Computed values

Zr₂Ti₂NbN₅ (space group Immm), biaxial ε∥ = +1.5%, (100) plane
functional: DFT (r2SCAN)
mean atomic volume: 11 Å³ per atom

awaruite (Ni₃Fe), biaxial ε∥ = +3%, (001) plane
functional: EAM (force field)
mean atomic volume: 11 Å³ per atom
expt.: unstrained Ni3Fe (Pm-3m): volume 11.14 Å³/atom (diffraction)

MgPbGe₂N₄ (space group Cm), P = 5 GPa
functional: MACE-MPA-0 (machine-learned potential)
mean atomic volume: 13 Å³ per atom

AgCuO (space group Cmme), +1.2% uniaxial strain along [001]
functional: DFT-PBE
mean atomic volume: 16 Å³ per atom

Ag2In2TeSe3 (space group Fmm2)
functional: DFT-PBEsol
mean atomic volume: 29 Å³ per atom

InGa2Al3P6 (space group Cm)
functional: DFT-PBEsol
mean atomic volume: 21 Å³ per atom

RuCoPd₂Si₈ (space group P4mm), biaxial ε∥ = +3%, (001) plane
functional: DFT-PBE
mean atomic volume: 15 Å³ per atom

AlB₂ (space group P6/mmm)
functional: DFT-PBE
mean atomic volume: 9 Å³ per atom